{"formula": "orthorhombic BaPdNiO4", "sg": "No. 74", "xc": "r2SCAN", "a-axis lattice constant [Å]": 6.241, "unit cell dimension b [Å]": 6.257, "unit-cell parameter c [Å]": 9.856}
{"formula": "orthorhombic TeS", "sg": "No. 19", "xc": "r2SCAN+D3(BJ)", "a-axis lattice constant [Å]": 6.636, "unit cell dimension b [Å]": 7.487, "unit-cell parameter c [Å]": 10.46}
{"formula": "orthorhombic Zr2TiGeO8", "sg": "No. 21", "case": "vanadium-for-Ti substitution, substituted fraction x = 1/4", "xc": "r2SCAN", "a-axis lattice constant [Å]": 5.464, "unit cell dimension b [Å]": 10.14, "unit-cell parameter c [Å]": 5.464, "average of the 6 shortest interatomic distances from the doping site [Å]": 1.957, "change in cell volume per atom [%]": 0.028}
{"formula": "tetragonal Ti3Mo2Ni", "sg": "No. 123", "case": "Zr-for-Ti substitution (Zr(Ti)) (14-fold site), 8.33% Zr doping", "xc": "r2SCAN", "a-axis lattice constant [Å]": 3.146, "unit-cell parameter c [Å]": 9.210, "average of the 14 shortest interatomic distances from the doping site [Å]": 2.918, "change in cell volume per atom [%]": 1.612}
{"formula": "monoclinic potassium tetraiodoaurate", "sg": "No. 14", "experimental value": "a = 9.686, b = 7.045, c = 13.932 Å (diffraction, on the paper's own axes)", "xc": "HSE06", "a-axis lattice constant [Å]": 10.24, "unit cell dimension b [Å]": 7.190, "unit-cell parameter c [Å]": 14.31, "calculated density [g/cm³]": 4.791, "avg. NN distance rNN [Å]": 2.805, "β angle of the conventional unit cell [deg]": 102.0}
{"formula": "rhombohedral Sb2S2Se", "sg": "No. 160", "case": "As-for-Se substitution (As(Se)), substituted fraction x = 1/7", "xc": "r2SCAN+D3(BJ)", "a-axis lattice constant [Å]": 3.928, "unit-cell parameter c [Å]": 28.23, "average of the 3 shortest interatomic distances from the doping site [Å]": 2.703, "change in cell volume per atom [%]": 0.318}
{"formula": "tetragonal Ba2ZnAl7", "sg": "No. 115", "case": "Sr-for-Ba substitution (Sr(Ba)), substituted fraction x = 1/8", "xc": "r2SCAN", "a-axis lattice constant [Å]": 4.521, "unit-cell parameter c [Å]": 11.34, "average of the 16 shortest interatomic distances from the doping site [Å]": 3.530, "change in cell volume per atom [%]": -0.813}
{"formula": "tetragonal BaLa2PdO5", "sg": "No. 127", "case": "Se-for-O substitution (Se(O)) (6-fold site), substituted fraction x = 1/20", "xc": "HSE06", "a-axis lattice constant [Å]": 6.955, "unit-cell parameter c [Å]": 6.020, "avg. dopant–NN distance [Å]": 2.303, "change in cell volume per atom [%]": 4.128}
{"formula": "VNi2Al", "sg": "Fm-3m", "case": "Hg substituting for Al, 1 in 8", "xc": "r2SCAN", "a-axis lattice constant [Å]": 5.775, "average of the 8 shortest interatomic distances from the doping site [Å]": 2.648, "change in cell volume per atom [%]": 1.414}
{"formula": "monoclinic LiAuP2", "sg": "No. 12", "case": "Zn-for-Au substitution (Zn(Au)), substituted fraction x = 1/12", "xc": "r2SCAN", "a-axis lattice constant [Å]": 9.198, "unit cell dimension b [Å]": 3.258, "unit-cell parameter c [Å]": 5.672, "average of the 2 shortest interatomic distances from the doping site [Å]": 2.351, "change in cell volume per atom [%]": -0.374}
{"formula": "monoclinic Sn3Ge4Se2Te5", "sg": "No. 8", "case": "Al-for-Sn substitution (Al(Sn)) (site 2 of 3), substituted fraction x = 1/9", "xc": "PBEsol", "a-axis lattice constant [Å]": 7.242, "unit cell dimension b [Å]": 4.192, "unit-cell parameter c [Å]": 24.52, "average of the 6 shortest interatomic distances from the doping site [Å]": 2.939, "change in cell volume per atom [%]": -1.192}
{"formula": "trigonal Mg2Cd2S3Se", "sg": "No. 156", "case": "Hg-for-Cd substitution (Hg(Cd)) (next to 1 S and 3 Se), substituted fraction x = 1/8", "xc": "r2SCAN", "a-axis lattice constant [Å]": 4.136, "unit-cell parameter c [Å]": 13.45, "average of the 4 shortest interatomic distances from the doping site [Å]": 2.616, "change in cell volume per atom [%]": 0.143}
{"formula": "ZnNiGaO4", "sg": "Imma", "case": "Cd substituting for Zn, 1 in 4", "xc": "r2SCAN", "a-axis lattice constant [Å]": 5.959, "unit cell dimension b [Å]": 5.978, "unit-cell parameter c [Å]": 8.110, "average of the 4 shortest interatomic distances from the doping site [Å]": 2.101, "change in cell volume per atom [%]": 2.774}
{"formula": "tetragonal LaYSbO2", "sg": "No. 107", "xc": "r2SCAN", "a-axis lattice constant [Å]": 3.942, "unit-cell parameter c [Å]": 13.70, "calculated density [g/cm³]": 5.952, "avg. NN distance rNN [Å]": 2.524, "minimum interatomic distance [Å]": 2.241}
{"formula": "orthorhombic NaSr3Sb2H", "sg": "No. 71", "xc": "r2SCAN", "a-axis lattice constant [Å]": 4.762, "unit cell dimension b [Å]": 4.947, "unit-cell parameter c [Å]": 17.64, "calculated density [g/cm³]": 4.239, "avg. NN distance rNN [Å]": 2.873, "minimum interatomic distance [Å]": 2.381}
{"formula": "Heusler TiNi2Ga", "sg": "No. 225", "experimental value": "a = 5.88 Å (diffraction)", "xc": "r2SCAN", "a-axis lattice constant [Å]": 5.834, "calculated density [g/cm³]": 7.860, "avg. NN distance rNN [Å]": 2.526, "minimum interatomic distance [Å]": 2.526}
{"formula": "WC-type niobium nitride", "case": "Ag-for-Nb substitution (Ag(Nb)), substituted fraction x = 1/27", "xc": "r2SCAN", "a-axis lattice constant [Å]": 2.961, "unit-cell parameter c [Å]": 2.870, "average of the 6 shortest interatomic distances from the doping site [Å]": 2.392, "change in cell volume per atom [%]": 0.371}
{"formula": "monoclinic Cr9LiSi17", "sg": "No. 5", "xc": "r2SCAN", "a-axis lattice constant [Å]": 13.21, "unit cell dimension b [Å]": 7.597, "unit-cell parameter c [Å]": 7.673}
{"formula": "tetragonal RhPt6Au", "sg": "No. 123", "case": "Hg-for-Au substitution (Hg(Au)), substituted fraction x = 1/4", "xc": "r2SCAN", "a-axis lattice constant [Å]": 3.965, "unit-cell parameter c [Å]": 7.876, "average of the 12 shortest interatomic distances from the doping site [Å]": 2.839, "change in cell volume per atom [%]": 0.498}
{"formula": "Al8P7As", "sg": "Amm2", "xc": "r2SCAN", "a-axis lattice constant [Å]": 3.893, "unit cell dimension b [Å]": 7.786, "unit-cell parameter c [Å]": 21.99}
{"formula": "Cu2CdSiS4", "sg": "Pmn21", "case": "Ge substituting for S (site 3 of 3), 6.25% Ge", "xc": "HSE06", "a-axis lattice constant [Å]": 7.755, "unit cell dimension b [Å]": 6.463, "unit-cell parameter c [Å]": 6.313, "average of the 4 shortest interatomic distances from the doping site [Å]": 2.513, "change in cell volume per atom [%]": 1.446}
{"formula": "hexagonal KZnSb", "sg": "No. 187", "case": "Al-for-Zn substitution (Al(Zn)), substituted fraction x = 1/8", "xc": "r2SCAN", "a-axis lattice constant [Å]": 4.522, "unit-cell parameter c [Å]": 5.386, "average of the 3 shortest interatomic distances from the doping site [Å]": 2.648, "change in cell volume per atom [%]": 0.869}
{"formula": "V2O5", "sg": "Fdd2", "xc": "r2SCAN", "a-axis lattice constant [Å]": 10.15, "unit cell dimension b [Å]": 19.98, "unit-cell parameter c [Å]": 5.524}
{"formula": "monoclinic ScHf3Te8", "sg": "No. 12", "xc": "rVV10", "a-axis lattice constant [Å]": 13.93, "unit cell dimension b [Å]": 8.044, "unit-cell parameter c [Å]": 8.319, "calculated density [g/cm³]": 6.887, "avg. NN distance rNN [Å]": 2.915, "β angle of the conventional unit cell [deg]": 124.1}
{"formula": "cubic ZrNbV4", "sg": "No. 216", "case": "Mo-for-vanadium substitution (Mo(V)), substituted fraction x = 1/16", "xc": "r2SCAN", "a-axis lattice constant [Å]": 7.251, "average of the 6 shortest interatomic distances from the doping site [Å]": 2.564, "change in cell volume per atom [%]": 0.816}
{"formula": "tetragonal Mg2HfIn", "sg": "No. 123", "case": "Cd-for-In substitution (Cd(In)), substituted fraction x = 1/8", "xc": "r2SCAN", "a-axis lattice constant [Å]": 4.321, "unit-cell parameter c [Å]": 4.500, "average of the 12 shortest interatomic distances from the doping site [Å]": 3.085, "change in cell volume per atom [%]": -0.128}
{"formula": "rhombohedral Ca2Rh3As", "sg": "No. 166", "xc": "r2SCAN", "a-axis lattice constant [Å]": 5.526, "unit-cell parameter c [Å]": 11.91}
{"formula": "Y2VIr3", "sg": "R-3m", "case": "Mo substituting for V, 1 in 4", "xc": "r2SCAN", "a-axis lattice constant [Å]": 5.560, "unit-cell parameter c [Å]": 12.01, "average of the 6 shortest interatomic distances from the doping site [Å]": 2.598, "change in cell volume per atom [%]": 0.788}
{"formula": "zircon gadolinium vanadate", "case": "P-for-O substitution (P(O)), substituted fraction x = 1/24", "xc": "PBEsol", "a-axis lattice constant [Å]": 7.267, "unit-cell parameter c [Å]": 6.334, "avg. dopant–NN distance [Å]": 2.123, "change in cell volume per atom [%]": 2.882}
{"formula": "SrCa3Zn8", "sg": "P3m1", "xc": "r2SCAN", "a-axis lattice constant [Å]": 5.639, "unit-cell parameter c [Å]": 8.782}
{"formula": "trigonal Ga7AlSe6S2", "sg": "No. 156", "xc": "r2SCAN+D3(BJ)", "a-axis lattice constant [Å]": 3.710, "unit-cell parameter c [Å]": 31.92}
{"formula": "1T-zirconium ditelluride", "sg": "No. 164", "case": "Sb-for-Zr substitution (Sb(Zr)), substituted fraction x = 1/9", "xc": "r2SCAN+D3(BJ)", "a-axis lattice constant [Å]": 4.035, "unit-cell parameter c [Å]": 6.631, "average of the 6 shortest interatomic distances from the doping site [Å]": 2.995, "change in cell volume per atom [%]": 1.490}